DFT results

Crystal, Space group, System, Theory, Remark, Result, measured
zincblende GaP (110), -, 9.6 Å thick layer, SCAN, -, theoretical lowest direct bandgap 1.908 eV, bulk GaP (F-43m): smallest direct gap 2.78 eV (E0 end point of the alloy series)
trigonal TiSi3C4, P3m1, "In on the Si site (site 1 of 3), site fraction 1/12", PET-OMAD-S (machine-learned potential), -, substitution energy 3.99 eV, -
beta-SiC (110), -, 10.8 Å thick hydrogen-passivated film, LDA, -, electron affinity (EA) 3.51 eV, -
Sb4Te5Se, -, 2D form, PBEsol, -, ΔE_f -0.07 eV atom⁻¹, -
tetragonal niobium oxide NbO2 (110), I4_1/a, 10.3 Å thick layer, PET-MAD-S 1.6+D3(BJ) (machine-learned potential), -, surface energy γ 1.26 J m⁻², -
orthorhombic HfTi2Nb2C2N3, Imm2, -, PET-OMat-S (machine-learned potential), -, isotropic shear modulus μ (Hill approximation) 149.2 GPa; aggregate Young's modulus Y (VRH) 377.2 GPa; max. Γ phonon freq. (computed cell) 672.7 1/cm; enthalpy of mixing ΔH_mix from the Imm2 end members Ti3Nb2C2N3 and Hf3Nb2C2N3 19.40 meV/atom; Hill-averaged Poisson ratio 0.264; longitudinal wave velocity of the polycrystalline aggregate 7.614 km/s, -
tetragonal Hg2MgS2Se (100), I-4m2, 8.4 Å thick layer, PW91, -, VBM depth below vacuum 5.67 eV, -
fcc In, -, -, LDA, -, volume per atom 24.6 Å3/atom, In (I4/mmm): volume 25.49 Å³/atom (diffraction)
Ga2AlPAs2, Imm2, "(010) surface, 6.0 Å film", LDA, doubtful: it includes the strain energy of another functional's geometry, surface energy γ 0.88 J m⁻², -
tetragonal BSbO4 (100), I-4, 12.0 Å thick layer, PBEsol, -, electron affinity (EA) 4.31 eV, -
monoclinic gallium aluminum nitride Ga3AlN4 (010), Cm, 7.9 Å thick layer, PBE, -, electron affinity (EA) 3.60 eV, -
trigonal HfSbCl, P3m1, "2D form, 1L", PBE+D3(BJ), -, energy of cleavage 0.41 J m⁻², -